LiVP2Se6 in C2, no. 5 was studied in r²SCAN, where its volume per atom equals 23.9 Å3/atom.
The (31-1) surface of monoclinic BaBiO3 in C2/m was studied in r²SCAN, where its surface energy equals 0.63 J m⁻².
MnN in R3m was studied in HSE06, where its net magnetic moment μ equals 0.00 μB per atom.
Within HSE06, InGeS3 in P-31m, no. 162 is found to have a theoretical band gap Eg of 1.91 eV.
A (001)-oriented surface of Nb-Ni compound Nb3Ni2 in I4/mmm, no. 139 was studied in the study of adsorption in the RPA (on RPBE's orbitals and structures), where its RPA site-preference energy of CO (top minus best other site) equals -0.10 eV and its ΔE_RPA (top − best non-top site) for H adsorption equals 0.32 eV.
Within r²SCAN, the Rb-In compound RbIn7 in R-3m, no. 166 is found to have a volume per atom of 32.8 Å3/atom.
Within HSE06, gadolinium magnesium platinum oxide (Gd2MgPtO6) in P21/c, no. 14 is found to have a theoretical minimum direct band gap of 3.91 eV.
Mn2Co3Si in Cmmm was studied in the study of a magnetic slab (r²SCAN), where its theoretical surface Eg (insulating spin channel) equals 0.00 eV.
pyrochlore Y2Mn2O7 (110) was studied in r²SCAN+U+rVV10 (remark: may be polar), where its surface energy equals 1.82 J m⁻².
Within r²SCAN, a Br interstitial defect in manganese cobalt silicide (Mn3CoSi4) in R3, no. 146 (remark: with one Si atom pushed out of its site, with the framework broken) is found to have an E_bind (single Br interstitial) of -6.29 eV.
Within r²SCAN, thorium iron silicide (ThFe2Si2) in I4/mmm, no. 139 (NSP calculation) is found to have a ΔEf of -0.51 eV atom⁻¹.
Within r²SCAN, zirconium palladium silicide (ZrPd5Si) in P4/mmm, no. 123 (remark: −0.76 eV on another face) is found to have a meta-GGA (r2SCAN) adsorption energy for *H of -0.41 eV.
Within r²SCAN, a (221)-oriented surface of Mn-Co-Ru compound Mn6CoRu in Cmmm, no. 65 is found to have a molecular H2O adsorption energy (DFT, r2SCAN) of -0.53 eV.
ordered ZnSe0.8S0.2 (120) in I-4, no. 82 was studied in r²SCAN, where its surface energy equals 0.44 J m⁻².
Within r²SCAN+rVV10, thorium ruthenium antimonide (Th5RuSb3) in P63/mcm, no. 193 is found to have a modulus of elasticity in shear of 34 GPa and a Young's modulus E of 91 GPa.
Si2Te in Cmcm, no. 63 was studied in r²SCAN+rVV10, where its ΔEf equals 0.00 eV atom⁻¹.
Heusler Co2MnGa in Fm-3m was studied in the study of a magnetic slab (r²SCAN), where its excess magnetic moment of the highest-moment element at the surface relative to the bulk equals 0.50 Bohr magnetons.
Within r²SCAN, the (0001) surface of Nd5Ge3C in P63/mcm is found to have an E_vac − EF of 2.37 eV.
Within r²SCAN, a Cl interstitial defect in Hf2GeN in P63/mmc, no. 194 is found to have a volume change on inserting one Cl atom of 20.4 Å³ and a ΔM_tot of the cell on adding one Cl atom of 0.00 Bohr magnetons.
Within r²SCAN+rVV10, 3R-Nb2CS2 is found to have an incompressibility of 75 GPa.
Within r²SCAN+rVV10, Zr5As2Te4 in C2/m, no. 12 (remark: the magnetic order is undecided) is found to have a largest local moment of 0.17 Bohr magnetons, a saturation magnetization of 0.02 T, a magnitude of the spin polarization at the Fermi level of 8 % and an energetic preference for ferromagnetism over the lowest-lying alternative ordering of 2 meV per magnetic atom.
cesium lanthanum cadmium telluride (CsLaCdTe3) in Cmcm, no. 63 was studied in HSE06+D3, where its volume per atom equals 37.0 Å3/atom. When it is measured, the volume is 39.28 Å³/atom (293 K, diffraction).
Within the study of a defect (r²SCAN, against HSE06's band edges, with one trapped carrier's self-interaction removed), Ag on Zn's site in AgZn3GaS5 in P1 is found to have a ΔHf of the defect at EF = E_VBM + Eg/2 in its most favorable growth limit of 0.00 eV.
Within GGA-PBEsol, zirconium platinum silicide (ZrPtSi) in Pnma, no. 62 is found to have a ρ_calc of 10.84 g/cm3, a signed distance to the hull of all other phases (positive above) of -122 meV per atom and a N(EF) of 0.11 per eV per atom.
Within r²SCAN+rVV10, the (110) surface of Sr2AuSb in Fm-3m is found to have a surface energy of 0.70 J m⁻².
the Zr-Pd-In compound ZrPd3In2 in P-3m1, no. 164 was studied in r²SCAN+rVV10, where its volume per atom equals 17.5 Å3/atom.
Within r²SCAN, a Mg interstitial defect in calcium tin oxide (Ca2SnO4) in Pbam, no. 55 is found to have an intercalation voltage for one added Mg atom of -0.49 V, a volume change on inserting one Mg atom of 14.8 Å³ and a ΔM_tot of the cell on adding one Mg atom of 0.00 Bohr magnetons.
Within r²SCAN+rVV10, Rb4OBr2 in I4/mmm, no. 139 is found to have an elongation of the Wulff polyhedron of 1, a Wulff shape flatness of 1.46, a dominant facet family's share of the equilibrium crystal shape (ECS) area of 45 %, a weighted surface energy of the Wulff shape of 0.18 J m⁻² and a formation energy E_f of 5 nm NPs of -1.557 eV atom⁻¹.
Within r²SCAN, bismuth magnesium nitride (BiMg2N3) in C2/m, no. 12 (NSP calculation) is found to have a theoretical minimum direct band gap of 1.16 eV.
A (100)-oriented surface of rubidium platinum germanide (RbPt4Ge4) in I4/m, no. 87 was studied in r²SCAN, where its surface energy equals 0.79 J m⁻².
Within r²SCAN, the Ho-In compound HoIn in Pm-3m, no. 221 (remark: 4f moments left out) is found to have a net magnetic moment μ of 0.00 μB per atom.
Within r²SCAN+D4, bismuth copper telluride (BiCuTe2) in Pnma, no. 62 is found to have a ρ_calc of 7.34 g/cm3 and a signed distance to the hull of all other phases (positive above) of 47 meV per atom.